First-principles data

CaO6SeZr in P312 by r2SCAN → bulk modulus K 110 GPa
Mg2O6ScTa in R3 by HSEsol → calculated smallest valence-to-conduction band gap at the same k-point 6.086 eV
In3Al3P5Sb in P3m1 by HSE06 (remark: doubtful) → calculated band gap E_g 0.22 eV
HfTa2Pt2S10 in C2/m, at 1.5 GPa by rev-vdW-DF2 → optical reflectance for 589 nm light 37.27 %, n(589 nm) 3.149, optical extinction coefficient at a wavelength of 589 nm 1.693, n(193 nm) 2.223, optical extinction coefficient at a wavelength of 193 nm 1.588
KRbLiHgF6 in P42/mmc by r2SCAN → mass per unit volume 5.022 g/cc, mean NN distance 2.215 Å, lattice parameter a 5.934 Å, c lattice constant 8.377 Å
BaGa2O6Pb in R-3 by HSE06 → V/N 15.5 Å^3/atom
PbSnO3 in R-3, +1.5% uniaxial strain along [1-100] by HSE06 → calculated smallest valence-to-conduction band gap at the same k-point 4.314 eV; vs experimental value: unstrained PbSnO3 (Fd-3m): band gap 2.8 eV (powder, UV-vis diffuse reflectance)
Br4MnRb2 in Fmmm, under uniaxial strain of -2% in the [001] direction by SevenNet-l3i5 (machine-learned potential) → V/N 35.5 Å^3/atom
Zr2TiCN2 in P3m1, +3.6% shear strain between [0001] and [1-100] by BLYP → electronic DOS in a window of about ±0.2 eV centered on the Fermi energy 0.335 states/eV per atom
CaCs2S4Zn2 in C2/m, under uniaxial strain of -1% in the [010] direction by SevenNet-l3i5 (machine-learned potential) → V/N 27.6 Å^3/atom
Na5H4F in R-3m, +0.5% biaxial strain in the (0001) plane by DD-r²SCANH → calculated band gap E_g 6.46 eV
NSnTi2 in P6_3/mmc by N12 → electronic DOS in a window of about ±0.2 eV centered on the Fermi energy 0.732 states/eV per atom